ZrO2 (space group P42/nmc), +1.5% biaxial strain in the (001) plane / DFT-PBE / a-axis lattice constant: 3.677 Å / lattice parameter c: 5.250 Å / crystallographic density Dx: 5.765 g/cm^3 / average nearest-neighbor distance: 2.094 Å / shortest Zr–neighbor distance in the first coordination shell: 2.094 Å / distance from Zr to its farthest first-shell neighbor: 2.094 Å; vs expt.: unstrained ZrO2 (tetragonal, P42/nmc): a = 5.11 Å (face-centred fluorite-type cell), density = 6.1 g/cm³ (high-temperature form)
thortveitite-type scandium pyrosilicate / DFT-PBE / crystallographic density Dx: 3.306 g/cm^3 / average nearest-neighbor distance: 1.723 Å / a-axis lattice constant: 6.551 Å / unit-cell edge length b: 8.578 Å / lattice parameter c: 4.733 Å / β (conventional cell): 102.9 deg; vs expt.: density = 3.39 g/cm³, a = 6.503, b = 8.498, c = 4.682 Å (structure refinement, on the paper's own axes)
ordered InP0.8As0.2 (space group R3m, no. 160) / vdW-DF-cx / atomic volume: 26.8 Å³/atom
ordered In0.375Ga0.375Al0.25Sb (space group P3m1, no. 156) / DFT-PBE / atomic volume: 32.5 Å³/atom
Ca2 O6 Sn1 Ti1 (space group P4/mmm, no. 123) / DFT-PBEsol / calculated direct gap Eg,dir: 2.479 eV
CaCl2 (calcium dichloride), 2D form, ΔL/L0 = +3% along the in-plane direction orthogonal to a shortest lattice vector, other dimensions clamped / SevenNet-l3i5 (machine-learned potential) / E(ε) − E(0): 3.128 meV per atom / 2D uniaxial stress σ (positive in tension): 0.665 N/m
CaSi2 (space group I41/amd) / DFT (LDA) / density of states N(E) averaged over approximately EF ± 0.2 eV: 0.253 states/eV per atom / total-energy difference E − E_R-3m: 0.48 meV per atom
S4 Se2 Ta3, 2D form, same cell size and shape as Mo3Se2S4 / DFT-r2SCAN / calculated band gap Eg: 0.00 eV
ZrN (space group P63/mmc), started as P-3m1 / DFT-PBEsol / density of states N(E) averaged over approximately EF ± 0.2 eV: 0.261 states/eV per atom / ΔE relative to the B1 phase: 48.33 meV per atom
RbCuMnS2 (space group I-4m2), -0.5% biaxial strain in the (100) plane / DFT-PBEsol / electron band mass: 0.85 m0
ordered Ba0.5Ca0.5TiO3 (space group I-42m, no. 121), +1.2% biaxial strain parallel to (100) / DFT-PBEsol / E(ε) − E(0): 3.896 meV per atom / half-trace of the in-plane stress tensor (compression negative): 4.305 GPa
Ga1 Ge1 Mn1 (space group P4/nmm, no. 129) / DFT-PBE / atomic volume: 15.2 Å³/atom
wurtzite magnesium telluride, starting from the wurtzite structure / GW (G₀W₀@LDA) / calculated direct gap Eg,dir: 3.581 eV; vs expt.: band gap = 3.49 eV (β, wurtzite, direct)
Lu1 O6 Se1 Ti1 (space group P312, no. 149), under 12 GPa pressure / DFT-PBE / a-axis lattice constant: 5.003 Å / lattice parameter c: 4.548 Å / crystallographic density Dx: 6.701 g/cm^3 / average nearest-neighbor distance: 1.928 Å / shortest Ti–neighbor distance in the first coordination shell: 1.943 Å / distance from Ti to its farthest first-shell neighbor: 1.943 Å
Hf2 O8 V1 W1 (space group Cmmm, no. 65), +2% biaxial strain parallel to (100) / r2SCAN+rVV10 / net magnetization: 0.25 μB per atom
SnGeSi2O8 (space group Pm), at 5 GPa / rigid-ion Morse (force field) / atomic volume: 9.3 Å³/atom
awaruite (FeNi3) / DFT-PBE / net magnetization: 1.18 μB per atom; vs expt.: saturation moment per atom = 1.2 μB (Cu3Au type, ordered, approximate)
AgGaSSe (space group P3m1) / TPSS / density of states N(E) averaged over approximately EF ± 0.2 eV: 0.392 states/eV per atom
cubic caesium lead bromide (space group Pm-3m, no. 221), uniaxial strain ε = +0.8% along [111] / DFT-r2SCAN / electron band mass: 0.23 m0
Au1 I6 Na2 Y1 (space group Fm-3m, no. 225) / DFT-PBE / enthalpy of formation: -0.99 eV/atom
Cu1 Hg1 I4 (space group P-4m2, no. 115) / PBE+D3(BJ) / enthalpy of formation: -0.45 eV/atom
Ag1 O6 Ti2 Y1 (space group Pmn21, no. 31) / SevenNet-0 (machine-learned potential) / enthalpy of formation: -2.73 eV/atom
ordered Sn0.2Si0.8C (space group R3m, no. 160), under 9 GPa pressure / DFT-PBE (remark: without LO-TO splitting) / highest phonon wavenumber at q = 0 (without LO–TO splitting): 954 cm^-1
Al2 I2 P2 Zn1 (space group R3m, no. 160) / rVV10 / enthalpy of formation: -0.36 eV/atom
tetragonal CsAuI3, -1.2% biaxial strain parallel to (100) / DFT-PBE / atomic volume: 44.2 Å³/atom; vs expt.: unstrained CsAuI3 (I4/mmm): volume = 41.49 Å³/atom (297 K, diffraction)
RhO2 (rhodium(IV) oxide), 2D form, in-plane εxx = εyy = -1% / DFT-PBEsol / density of states N(E) averaged over approximately EF ± 0.2 eV: 0.945 states/eV per atom / E(ε) − E(0): 3.624 meV per atom / average in-plane stress (tensile positive): -2.031 N/m
Pt2GeSi (space group P21) / PET-OMat-S (machine-learned potential) (remark: without LO-TO splitting) / highest phonon wavenumber at q = 0 (without LO–TO splitting): 358 cm^-1
ordered CeCl1.5Br1.5 (space group Pm, no. 6), uniaxial strain ε = -2.4% along [010] / DFT-PBE / net magnetization: 0.25 μB per atom
K1 Ni2 O4 Rb2 (space group Cmcm, no. 63) / PBE+U / a-axis lattice constant: 6.245 Å / unit-cell edge length b: 9.689 Å / lattice parameter c: 10.83 Å
Nb1 S7 Se1 W3 (space group Pm, no. 6), +2% axial strain along [100] at fixed cross-section / DFT-PBEsol / density of states N(E) averaged over approximately EF ± 0.4 eV: 0.229 states/eV per atom
chalcopyrite magnesium silicon diphosphide (space group I-42d, no. 122) / DFT-PBEsol (remark: without LO-TO splitting) / highest phonon wavenumber at q = 0 (without LO–TO splitting): 480 cm^-1
Ge1 O6 Si2 (space group C2, no. 5) / DFT-HSE06 / calculated direct gap Eg,dir: 6.880 eV